rhombohedral SnSTe (R3m) by PBE+D3(BJ) => density of states within about 0.2 eV of the Fermi energy 0.606 states/eV per atom, Fermi-surface average of vF 6.360 10⁵ m/s
ZrTiIr4 (F-43m), at 15 GPa by DFT-PBEsol => density of states within about 0.2 eV of the Fermi energy 1.019 states/eV per atom
orthorhombic TiHf2TaSi4 (Pmmm) by DFT-r2SCAN => density of states within about 0.2 eV of the Fermi energy 0.487 states/eV per atom
HfTaC2 (P4/mmm) by LAK => density of states within about 0.2 eV of the Fermi energy 0.241 states/eV per atom, Fermi-surface average of vF 8.921 10⁵ m/s
Mo2RuCu (P4mm), on the lattice of Ti2RuCu by DFT (LDA) => density of states within about 0.2 eV of the Fermi energy 1.051 states/eV per atom, Fermi-surface average of vF 2.506 10⁵ m/s
tetragonal HfZr2CN2 (I4mm) by LDA (VWN) => density of states within about 0.2 eV of the Fermi energy 0.267 states/eV per atom
rock-salt indium monoarsenide (Fm-3m) by revPBE => density of states within about 0.2 eV of the Fermi energy 0.567 states/eV per atom, Fermi-surface average of vF 8.114 10⁵ m/s
orthorhombic Na2Mg2CSe (Pmm2) by DFT-PBEsol => density of states within about 0.2 eV of the Fermi energy 0.067 states/eV per atom
half-Heusler IrMnSb, biaxial ε∥ = +1.5%, (111) plane by WC => density of states within about 0.2 eV of the Fermi energy 0.451 states/eV per atom, Fermi-surface average of vF 4.161 10⁵ m/s, spin polarisation near the Fermi level 62.47 %, largest single-site spin moment (m_max) 3.173 μ_B
L10 iron palladium by revPBE => density of states within about 0.2 eV of the Fermi energy 0.628 states/eV per atom, Fermi-surface average of vF 4.808 10⁵ m/s, spin polarisation near the Fermi level -57.86 %, largest single-site spin moment (m_max) 2.972 μ_B [experiment: ordered moment 3.01 μB (for Fe, extrapolated from room temperature to 0 K, by neutron diffraction)]
monoclinic CuCo2AlO4 (C2/m), at p = 6 GPa by DFT-PBEsol => density of states within about 0.2 eV of the Fermi energy 0.349 states/eV per atom
orthorhombic AuSn8Sb (C222), biaxial ε∥ = +1.5%, (010) plane by vdW-DF-cx => density of states within about 0.2 eV of the Fermi energy 0.473 states/eV per atom
monoclinic CoAu2Cu (C2/m) by RPBE => density of states within about 0.2 eV of the Fermi energy 0.955 states/eV per atom, Fermi-surface average of vF 2.754 10⁵ m/s, spin polarisation near the Fermi level -71.38 %, VRH shear modulus G 34.32 GPa, polycrystalline Young's modulus (Hill) 95.27 GPa, largest single-site spin moment (m_max) 1.861 μ_B
orthorhombic Ta3NbRu4 (Pmmm) by BLYP => density of states within about 0.2 eV of the Fermi energy 0.898 states/eV per atom
trigonal PtNiAl3 (P3m1), (11-20) biaxial strain, ε∥ = -1.5%, ε⊥ = 0 by DFT-PBEsol => density of states within about 0.2 eV of the Fermi energy 0.205 states/eV per atom, strain energy Es 7.993 meV/atom, direction-averaged in-plane stress σip (positive for tension) -6.001 GPa
monoclinic BaHgPb (C2/m), biaxial ε∥ = +3%, (001) plane by DFT-PBEsol (remark: doubtful) => density of states within about 0.2 eV of the Fermi energy 0.266 states/eV per atom
Si2GeSn (R3m), -3.6% biaxial strain in the (0001) plane, other dimensions held by DFT-PBEsol => density of states within about 0.2 eV of the Fermi energy 0.152 states/eV per atom, Fermi-surface average of vF 4.836 10⁵ m/s, strain energy Es 34.78 meV/atom, direction-averaged in-plane stress σip (positive for tension) -6.693 GPa
TaMoSe3Te (P3m1), -1.5% uniaxial strain along [1-100] by DFT (LDA) => density of states within about 0.2 eV of the Fermi energy 0.622 states/eV per atom
orthorhombic MnFePtPd (Cmmm), biaxial ε∥ = -2%, (001) plane by DFT-PBEsol => density of states within about 0.2 eV of the Fermi energy 1.015 states/eV per atom, spin polarisation near the Fermi level -29.52 %, largest single-site spin moment (m_max) 3.391 μ_B, strain energy Es 13.57 meV/atom, direction-averaged in-plane stress σip (positive for tension) -7.662 GPa
cubic titanium monoaluminide (Pm-3m), in the unit cell of TiCu by DFT (LDA) => density of states within about 0.2 eV of the Fermi energy 0.977 states/eV per atom, Fermi-surface average of vF 3.008 10⁵ m/s
Li2AgSn (F-43m) by DFT-PBE => density of states within about 0.2 eV of the Fermi energy 0.271 states/eV per atom, Fermi-surface average of vF 9.965 10⁵ m/s, intraband plasma frequency ωp (isotropic average) 6.419 eV, orientationally averaged ρλ figure of merit 12.29 10⁻¹⁶ Ω m²
cubic RuCu2Al (F-43m) by DFT-PBE => density of states within about 0.2 eV of the Fermi energy 0.389 states/eV per atom, Fermi-surface average of vF 4.931 10⁵ m/s, intraband plasma frequency ωp (isotropic average) 4.626 eV, orientationally averaged ρλ figure of merit 13.50 10⁻¹⁶ Ω m², VRH shear modulus G 54.05 GPa, polycrystalline Young's modulus (Hill) 146.4 GPa
Co2NiSi6 (P-3m1), at 6 GPa by optB88-vdW => density of states within about 0.2 eV of the Fermi energy 0.221 states/eV per atom
trigonal WMoN2 (P-3m1), (0001) biaxial strain, ε∥ = +2%, ε⊥ = 0 by WC => density of states within about 0.2 eV of the Fermi energy 0.447 states/eV per atom, Fermi-surface average of vF 7.143 10⁵ m/s